{"compound": "Au4Ag3CdIn", "space_group": "P-1", "system": "P-1 order with 100% unlike pairs", "method": "PBEsol", "volume [Å³/atom]": 17.5}
{"compound": "C6H10O6", "space_group": "C2, monoclinic", "system": "at 4 GPa", "method": "rVV10", "volume [Å³/atom]": 7.6, "experiment": "C6H10O6 (C2) at ambient pressure: volume = 9.23 Å³/atom (296 K, diffraction)"}